Q: What does r²SCAN+rVV10 give for ScMoSbO6 (P-1)?
A: The volume is 14.2 Å³/atom.

Q: What does r²SCAN+rVV10 give for LaYSiS5 (P21/c)?
A: The density is 3.90 g/cm³, the energy above competing phases is 42 meV/atom and the cohesive energy is 5.43 eV/atom.

Task: estimate the r2SCAN meta-GGA result for GaSiO2(BO3) (No. 14).
Answer: volume 11.5 Å³/atom

Task: estimate the r2SCAN meta-GGA result for Ba2TiSiP4 (No. 22).
Answer: net moment 0.00 μB/atom

Q: What does r2SCAN meta-GGA give for NaRaP (No. 194)?
A: The density is 5.05 g/cm³, the energy above competing phases is 34 meV/atom and the cohesive energy is 2.81 eV/atom.

Q: What does r2SCAN meta-GGA give for LuGa3O6 (No. 15)?
A: The net moment is 0.00 μB/atom.

Q: What does r²SCAN+U give for AgCo(SeO3)2 (No. 14)?
A: The largest atomic moment is 2.59 μB.

Task: estimate the r²SCAN+U+rVV10 result for Cr2SnSe5 (Cmc21).
Answer: largest atomic moment 3.09 μB, magnetisation 0.00 T and lead of parallel spins over the best other order -6 meV per magnetic atom

Q: What does r2SCAN meta-GGA give for Sr6Ni3O11 (No. 71) (remark: the magnetic order is undecided)?
A: The net moment is 0.12 μB/atom.

Task: estimate the r2SCAN meta-GGA result for Cd2Sc2O5 (No. 38).
Answer: energy of formation -2.67 eV/atom

Q: What does r2SCAN meta-GGA give for Sr2MgIn2N4 (No. 15)?
A: The density is 5.46 g/cm³, the energy above competing phases is 116 meV/atom and the cohesive energy is 3.76 eV/atom.

Q: What does the RPA on the bulk modulus (on r²SCAN's orbitals) give for B6P (No. 166)?
A: The bulk modulus by the RPA is 207 GPa.
In the lab, it shows a bulk modulus of 192 GPa (rhombohedral, alpha-boron related, powder, 300 K, synchrotron X-ray diffraction in diamond anvil cell).

Q: What does r2SCAN meta-GGA give for PdTe (No. 131)?
A: The net moment is 0.00 μB/atom.

Q: What does derived from G₀W₀@HSE06 give for B3NO6 (No. 5) (start: HSE06)?
A: The widening of HSE06's gap by G0W0 is 3.73 eV.

Q: What does optB86b-vdW give for YMgZnAlSe5 (No. 156)?
A: The net moment is 0.00 μB/atom.

Q: What does r2SCAN meta-GGA give for Cs4TeS5 (P21/m)?
A: The volume is 45.0 Å³/atom.